DFT results

[PBEsol] FeCuBi2O6 in R3 (remark: not the ground state): volume per atom = 11.6 A^3/atom
[MACE-MPA-0 (machine-learned potential)] rhombohedral InGa6N5As2 in R3m, #160: volume per atom = 15.5 A^3/atom
[r²SCAN+rVV10] cubic Sn3ZrO in Pm-3m, #221: volume per atom = 20.0 A^3/atom
[PET-OMat-S (machine-learned potential)] tetragonal HfRh4In2Si in P4/mmm, #123, (001) in-plane biaxial strain of -1%: volume per atom = 15.9 A^3/atom
[PBEsol] trigonal Hg3Zn5S6Se2 in P3m1, #156, (0001) in-plane biaxial strain of -1.6%: volume per atom = 21.7 A^3/atom
[r2SCAN] orthorhombic Ba4Ni in Fdd2, #43, (001) in-plane biaxial strain of +2%: volume per atom = 53.1 A^3/atom
[r²SCAN+D3(BJ)] hexagonal Kr in P63/mmc, #194: volume per atom = 46.3 A^3/atom
[HSE06+D3(BJ)] coronene (C24H12), pressure: 2 GPa: volume per atom = 8.5 A^3/atom; vs experiment: C24H12 (P21/c) at ambient pressure: volume = 9.92 Å³/atom (diffraction)
[r2SCAN] tetragonal Pb3Sn2Se5 in I4/mmm, #139, (001) in-plane biaxial strain of +0.5%: volume per atom = 28.9 A^3/atom
[r²SCAN+rVV10] hexagonal Ti2Sn in P63/mmc, #194, +3% strain applied along the [11-20] axis: volume per atom = 18.3 A^3/atom; vs experiment: unstrained Ti2Sn (P63/mmc): volume = 17.81 Å³/atom (diffraction)
[LDA] cubic CsPbBr3 in Pm-3m, +1% uniaxial strain along [110]: volume per atom = 38.8 A^3/atom; vs experiment: unstrained CsPbBr3 (Pm-3m): volume = 40.45 Å³/atom (diffraction)
[PBEsol] tetragonal Pd5CuP in P4/mmm, #123: volume per atom = 14.2 A^3/atom
[r2SCAN] tetragonal Pt2NiZn in I4/mmm, #139, AFM, alternating (110) planes: volume per atom = 13.7 A^3/atom
[PBEsol] cubic Mn3Pt in Pm-3m, #221, 120° spin configuration: volume per atom = 12.4 A^3/atom
[rigid-ion Morse (force field)] tetragonal Ba2Al2O5 in P4/mmm, #123: volume per atom = 13.4 A^3/atom
[vdW-DF3-opt2] HfGe2 in P6/mmm: volume per atom = 18.6 A^3/atom; vs experiment: HfGe2 (Cmcm): volume = 18.03 Å³/atom (diffraction)